First-principles data

compound	symmetry	system	measured	theory	remark	highest phonon wavenumber at q = 0 (without LO–TO splitting) [cm⁻¹]
InAl2As3	Imm2	on the lattice of InAl2P3	-	PBEsol	without LO-TO splitting	408
orthorhombic perovskite TiBaO3	-	+3% uniaxial strain parallel to [100]	unstrained TiBaO3 (Amm2): highest zone-centre phonon 532 cm⁻¹ (Raman scattering)	PBE	without LO-TO splitting	523
SiGe	P63/mmc	+1.2% uniaxial strain along [11-20]	Si0.5Ge0.5 (diamond-type random alloy, Fd-3m): highest zone-centre phonon 490 cm⁻¹ (film, 300 K, Raman scattering)	Tersoff (force field)	without LO-TO splitting	500
C	-	nanosheet, strained +1.6% along both in-plane axes	-	LCBOP (force field)	without LO-TO splitting	1405
ScLaB4C4	P4/m	-	-	MACE-MPA-0 (machine-learned potential)	without LO-TO splitting	1365
Pb4C3Ge	P-43m	-	-	PBE	without LO-TO splitting	435
TaMg2FeO6	Fm-3m	-	-	MACE-MPA-0 (machine-learned potential)	without LO-TO splitting	802
Ni5Fe	P-3m1	-	-	EAM (force field)	without LO-TO splitting	432